zinc blende BeSe (F-43m, no. 216) was studied in HSE06@PBE, where its calculated minimum direct band gap equals 5.495 eV. As measured, it has a smallest direct gap of 5.5 eV (zincblende, direct gap at zone centre).
rock salt PbTe (+1% equibiaxial strain in (001)) was studied in PBEsol0, where its calculated minimum direct band gap equals 1.566 eV. Experiment gives unstrained PbTe (rocksalt, Fm-3m) a smallest direct gap of 0.32 eV (300 K, direct).
zinc blende AgBr was studied in PBE, where its calculated minimum direct band gap equals 1.128 eV. Measurements on AgBr (phase not stated) find a smallest direct gap of 4.44 eV (4.2 K, exciton peak plus binding energy, optical absorption).
Within optB88-vdW, MoZnBa2O6 (Fm-3m, no. 225) is found to have a calculated minimum direct band gap of 2.450 eV.
Within HSE06@PBE, NaCl-type CsI is found to have a calculated minimum direct band gap of 4.942 eV. When CsI (Pm-3m) is measured, the band gap is 6.4 eV (host lattice of activated phosphor).
LiGaSe2 (I-42d) was studied in PBE0, where its calculated minimum direct band gap equals 3.898 eV. Experiment gives it a band gap of 3.3 eV (powder, diffuse reflectance).
zinc blende AlSb was studied in PBEsol, where its calculated minimum direct band gap equals 1.448 eV. Experimentally, it has a smallest direct gap of 2.3 eV (zincblende, 0 K, at zone centre).
Within PBE0, c-BP (+1.2% equibiaxial strain in (001)) is found to have a calculated minimum direct band gap of 4.854 eV. When BP (F-43m) is measured, the smallest direct gap is 4.25 eV (film, photo- and electroreflectance).
Within GW (G0W0 from PBE), vacancy-ordered double perovskite SnRb2Cl6 (P = 0.5 GPa) is found to have a calculated minimum direct band gap of 4.988 eV. When SnRb2Cl6 (Fm-3m) at ambient pressure is measured, the optical gap is 4.42 eV (powder, diffuse reflectance).
NaNO2 (Imm2) (+2.25% shear strain between [010] and [100]) was studied in GLLB-SC, where its calculated minimum direct band gap equals 4.575 eV. Experiment gives unstrained NaNO2 (Imm2) an optical gap of 3.14 eV (293.15 K, optical absorption edge).
Within r2SCAN+rVV10, w-BN (P6_3mc, no. 186) is found to have a calculated minimum direct band gap of 8.901 eV. As measured, BN (hexagonal (layered), P63/mmc) has a smallest direct gap of 6.42 eV (film, 300 K, photocurrent excitation spectroscopy).
Within GW (G0W0 from PBE), cubic BAs (P = 12 GPa) is found to have a calculated minimum direct band gap of 4.218 eV. Experimentally, BAs (zinc blende, F-43m) at ambient pressure has a smallest direct gap of 4.12 eV (300 K, spectroscopic ellipsometry).
B3 ZnO (P = 1.5 GPa) was studied in PBEsol, where its calculated minimum direct band gap equals 0.630 eV. In experiments on ZnO (zinc blende, F-43m) at ambient pressure, the band gap is 3.27 eV.
orthorhombic SiS2 (Ibam, no. 72) (uniaxially strained by +3.6% along [100]) was studied in PBEsol+D3, where its calculated minimum direct band gap equals 2.709 eV.
Within HSE06, 2H delafossite CuYO2 is found to have a calculated minimum direct band gap of 3.733 eV.
Within HSE06@PBE, ordered Mg0.5Zn0.5O (P-4m2, no. 115) (+1.6% equibiaxial strain in (100)) is found to have a calculated minimum direct band gap of 3.591 eV. In the lab, Mg0.5Zn0.5O (alloy, P63mc) shows a band gap of 4.5 eV (film).